Calculated properties

eta′-Cu6Sn5 was studied in r2SCAN+rVV10, where its shear modulus of elasticity equals 46 GPa and its modulus of elasticity equals 120 GPa. As measured, it has a shear modulus of 32.68 GPa (293 K, from Young's modulus and Poisson's ratio measured in compression) and a Young's modulus of 130 GPa (nanoindentation).

Within r2SCAN, N2PoTh2 [No. 139] (elements: metals) is found to have an energy cost of the most favourable interchange of two atoms of different species of 11.97 eV.

AcKO4Si [No. 62] was studied in r2SCAN, where its bulk modulus K equals 94 GPa.

Within mBJ, antifluorite Li2Te [Fm-3m] is found to have a calculated difference between the lowest direct gap and the fundamental band gap in mBJ of 0.88 eV.

Within r2SCAN, FeH14Si15 [No. 1] is found to have a calculated band-gap energy of 1.36 eV.

CsSc6Te8 [Pmma] was studied in r2SCAN, where its ρ_calc equals 4.87 g/cm³, its decomposition energy (negative if stable) equals 52 meV per atom, its cohesive energy per atom equals 4.26 eV atom⁻¹ and its total density of states (TDOS) at EF equals 0.47 per eV per atom.

α-titanium(II) oxide [No. 12] was studied in r2SCAN, where its bulk modulus K equals 207 GPa.

Within r2SCAN, the (110) Al3CoO6 surface [No. 7] (treated as non-magnetic) is found to have a surface energy per unit area of 1.90 J/m^2.